Calculated properties

According to PBE+D3(BJ), rhombohedral RbLuAsI (#160) (external pressure of 4 GPa) has a V/N of 30 Å3/atom.
According to MACE-MPA-0 (machine-learned potential), monoclinic W$_2$NbCN$_2$ (#6) has a V/N of 11 Å3/atom.
According to GGA-PBE, Ba3SrH6N2Se12 (P-6) has a V/N of 24 Å3/atom.
According to PET-MAD-S 1.6 (machine-learned potential), trigonal scandium indium nitride Sc$_2$InN$_3$ (#164) has a V/N of 12 Å3/atom.
Experimentally, unstrained CrPbO4 (P21/c) has a volume of 14.67 Å³/atom (diffraction). At the SevenNet-l3i5 (machine-learned potential) level, CrPbO4 (Cmmm) (-0.5% biaxial strain in the (001) plane) shows a V/N of 12 Å3/atom.
According to r2SCAN+SOC, tetragonal barium calcium tungsten oxide BaCaW$_2$O$_8$ (#82) (external pressure of 15 GPa) has a V/N of 13 Å3/atom.
According to rSCAN, pyrite-type CdSe$_2$ (#205) has a V/N of 25 Å3/atom.
In experiments on HfO2 (P21/c), the volume is 11.53 Å³/atom (diffraction). At the GGA-PBEsol level, tetragonal hafnium oxide HfO$_2$ (#87) shows a V/N of 14 Å3/atom.
At the SevenNet-0 (machine-learned potential) level, tetragonal lutetium yttrium titanium oxide LuYTi$_2$O$_6$ (#123) shows a V/N of 12 Å3/atom.
At the PET-OMAD-S (machine-learned potential) level, TaNbRu6 (P4/mmm) shows a V/N of 14 Å3/atom.
According to r²SCAN, orthorhombic tungsten molybdenum nitride WMo$_3$N$_4$ (#42) has a V/N of 10 Å3/atom.
In experiments on unstrained Ru2B3 (P63/mmc), the volume is 9.36 Å³/atom (diffraction). At the GGA-PBEsol level, Ru2B3 (P63/mmc) (-0.5% biaxial strain in the (0001) plane) shows a V/N of 9 Å3/atom.